| Crystal | Space group | Method | Result | measured |
|---|---|---|---|---|
| SnCdCu2Te2S2 | Fmm2, No. 42 | HSE06 hybrid DFT | theoretical E_g^dir 0.56 eV | - |
| MgSiO3 post-perovskite | Cmcm, No. 63 | HSE06 hybrid DFT | theoretical E_g^dir 7.03 eV | MgSiO3 (enstatite, Pbca): band gap = 8.8 eV (300 K, normal-incidence specular reflectance) |
| Cs3OI | Pm-3m | r2SCAN+rVV10 | theoretical E_g^dir 0.87 eV | - |
| HgCuAgGeS4 | I-4, No. 82 | HSE06 hybrid DFT | theoretical E_g^dir 1.07 eV; bandgap calculated with spin–orbit coupling (SOC) 1.06 eV | - |
| schmitterite (UTeO5) | - | HSE06+D3 | theoretical E_g^dir 4.00 eV; bandgap calculated with spin–orbit coupling (SOC) 3.73 eV; ρ_calc 7.11 g/cm³; energy above the convex hull of competing phases -54 meV per atom | density = 6.878 g/cm³ (schmitterite) |
| ordered Rb0.5Na0.5OH | I4/mcm, No. 140 | HSE06 hybrid DFT | theoretical E_g^dir 5.53 eV; bandgap calculated with spin–orbit coupling (SOC) 5.44 eV | - |
| MnCd2TeO6 | P21/c, No. 14 | HSE06 hybrid DFT | theoretical E_g^dir 1.81 eV; ρ_calc 7.00 g/cm³; energy above the convex hull of competing phases 27 meV per atom | - |
| ferroelectric Al2BaO4 | - | HSE06 hybrid DFT | theoretical E_g^dir 5.85 eV; bandgap calculated with spin–orbit coupling (SOC) 5.80 eV | optical gap = 6.5 eV (roughly, at 10 K, by ultraviolet excitation spectroscopy, on a powder) |